First-principles data

[r2SCAN] cubic RbCdF3 in Pm-3m: volume = 17.2 Å³ per atom
[r2SCAN] tetragonal LaOF in P4/nmm: volume = 14.2 Å³ per atom [measured: volume = 16.32 Å³/atom (diffraction)]
[r2SCAN] hexagonal UAu2 in P6/mmm: volume = 20.9 Å³ per atom [measured: volume = 20.31 Å³/atom (diffraction)]
[r2SCAN+rVV10] trigonal Tl6MgI10 in P-31c: volume = 36.5 Å³ per atom